| Compound | Space group | System | Functional | Result | lab value |
|---|---|---|---|---|---|
| platinum aluminum tin telluride Pt12AlSn11Te12 | #1 | - | r2SCAN+rVV10 | ρ_calc 10.49 g/cc; formation energy with respect to competing phases 23 meV atom⁻¹; cohesive energy of the solid 4.61 eV atom⁻¹; density of states at the Fermi level 0.26 per eV per atom | - |
| strontium beryllium zinc silicide Sr3Be2ZnSi3 | #63 | (001) slab | r2SCAN | γ_surf 1.1 J/m2 | - |
| Th4Ge3Bi | #63 | (010) slab | r2SCAN+rVV10 | workfunction 4.0 eV | - |
| Ba5MgSc2Mo2O15 | #71 | - | HSE06 | calculated bandgap 3.1 eV | - |
| MgV2O6 (magnesium metavanadate) | #61 | - | r2SCAN+U | formation energy from the elements -2.5 eV atom⁻¹ | MgV2O6 (C2/m): formation enthalpy -2200.5 kJ/mol (298 K) |
| hexagonal diamond Si | P63/mmc | - | r2SCAN | V/N 20 Å3/atom | Si (Fd-3m): volume 20.02 Å³/atom (298 K, diffraction) |
| strontium ruthenium oxide Sr5RuO8 | #55 | - | PBEsol | bulk modulus 93 GPa | - |
| Na2YBiTe4 | P2/m | (111) surface | r2SCAN+rVV10 | γ_surf 0.4 J/m2 | - |
| Sr6Mn2TiGe3O18 | #65 | - | r2SCAN | elastic shear modulus 131 GPa; E-modulus 320 GPa | - |
| BaBiInWO6 | #11 | - | DD-r2SCANH with spin-orbit coupling | calculated bandgap 2.8 eV | - |
| GaRh12Sb11Se12 | P3 | (10-11) surface | r2SCAN+rVV10 | γ_surf 1.1 J/m2 | - |
| lanthanum vanadium oxide LaV3O9 | #20 | (110) slab | r2SCAN | γ_surf 0.4 J/m2 | - |
| cesium calcium chloride Cs3Ca2Cl7 | #139 | - | r2SCAN+rVV10 | formation energy from the elements -2.6 eV atom⁻¹ | - |
| FrRb11(OCN)11(SeCN) | #1 | - | r2SCANh | ρ_calc 3.12 g/cc; formation energy with respect to competing phases 60 meV atom⁻¹ | - |
| PrSiC6 | #191 | (0001) slab | r2SCAN+D4 | workfunction 3.2 eV | - |
| magnesium tungsten oxide Mg3WO6 | #146 | - | HSE06 | calculated smallest valence-to-conduction band separation at the same k-point 5.01 eV; calculated electronic band gap Eg with SOC included 4.73 eV | - |